{"formula": "ZrSnS3", "sg": "Pnma", "xc": "PBEsol", "formation energy [eV/atom]": -1.15}
{"formula": "normal spinel magnesium aluminate", "xc": "BLYP", "remark": "of the electrons alone, at long wavelengths", "refractive index": 1.74, "birefringence": 0.000, "measured": "refractive index = 1.72 (spinel, visible light)"}
{"formula": "FeSi-type osmium monosilicide", "xc": "r2SCAN", "formation energy [eV/atom]": -0.38, "measured": "formation enthalpy = -65.2 kJ/mol (298 K)"}
{"formula": "dolomite CaMg(CO3)2", "sg": "R-3", "xc": "r²SCAN+D4", "volume [Å³/atom]": 10.6, "measured": "volume = 10.67 Å³/atom (diffraction)"}
{"formula": "CeIn3", "sg": "Pm-3m", "xc": "BLYP", "volume [Å³/atom]": 28.5, "measured": "volume = 25.80 Å³/atom (diffraction)"}
{"formula": "Heusler LiPd2Ge", "sg": "Fm-3m", "xc": "vdW-DF3-opt2", "formation energy [eV/atom]": -0.59}
{"formula": "rhombohedral BiFeO3", "sg": "R3c", "xc": "B3LYP", "theoretical band gap [eV]": 3.64}
{"formula": "orthorhombic ZrPt", "sg": "Cmcm", "xc": "HSE06", "lattice constant a [Å]": 3.386, "lattice constant b [Å]": 10.412, "lattice constant c [Å]": 4.300}
{"formula": "full-Heusler Ru₂TiGe", "xc": "revPBE+D3", "lattice constant a [Å]": 5.987, "measured": "a = 6.034 Å (polycrystal, 300 K, powder X-ray diffraction)"}
{"formula": "orthorhombic CaZn₂", "sg": "Imma", "xc": "r2SCAN", "cohesive energy [eV per atom]": 1.99}
{"formula": "rock-salt samarium monosulfide", "case": "4f electrons treated as valence", "xc": "r2SCAN", "spin moment of Sm [μB]": 5.68}
{"formula": "tetragonal Pb₂MnO₄", "sg": "P4̄2₁c", "xc": "optB86b-vdW", "formation energy [eV/atom]": -1.53}
{"formula": "α-sodium tetraborate", "sg": "P1̄", "xc": "PBE0", "formation energy [eV/atom]": -2.46, "measured": "formation enthalpy = -786.4 kcal/mol (β, triclinic)"}
{"formula": "B1 rubidium fluoride", "xc": "BLYP", "lattice constant a [Å]": 5.805, "measured": "a = 5.64 Å (cF8)"}
{"formula": "ilmenite-type cobalt titanate", "xc": "rVV10", "volume [Å³/atom]": 10.5, "measured": "volume = 10.27 Å³/atom (diffraction)"}
{"formula": "hexagonal Laves phase YOs₂", "xc": "PBE0", "spin moment of Os [μB]": 0.00}
{"formula": "cubic KNbO₃ (potassium niobate)", "sg": "Pm3̄m", "xc": "AM05", "volume [Å³/atom]": 12.7, "measured": "KNbO3 (P4mm): volume = 12.98 Å³/atom (diffraction)"}
{"formula": "rhombohedral bismuth telluride", "xc": "r2SCAN", "remark": "of the electrons alone, at long wavelengths", "refractive index": 4.52, "birefringence": 1.30, "measured": "refractive index = 9.2 (single crystal, at 11000 nm, 118 K, infrared)"}
{"formula": "ErSi2", "sg": "P6/mmm", "xc": "vdW-DF2", "volume [Å³/atom]": 20.1}
{"formula": "SnGeS3", "sg": "P21/c", "xc": "LAK", "volume [Å³/atom]": 27.6, "measured": "volume = 24.47 Å³/atom (diffraction)"}
{"formula": "A15 V₃Sn", "sg": "Pm3̄n", "xc": "LDA", "net magnetic moment [μB/atom]": 0.00}
{"formula": "monoclinic Pb₇Bi₄Se₁₃", "sg": "C2/m", "xc": "HSEsol", "lattice constant a [Å]": 13.978, "lattice constant b [Å]": 4.196, "lattice constant c [Å]": 23.470, "cell angle β [degrees]": 96.71, "measured": "a = 13.991, b = 4.262, c = 23.432 Å (300 K, on the paper's own axes)"}
{"formula": "tetragonal Zn₃P₂S₈", "sg": "P4̄n2", "xc": "PBE", "formation energy [eV/atom]": -0.47}
{"formula": "beta-HfB₂O₅", "xc": "BLYP", "elastic constant C33 [GPa]": 407, "elastic constant C44 [GPa]": 140, "elastic constant C66 [GPa]": 111}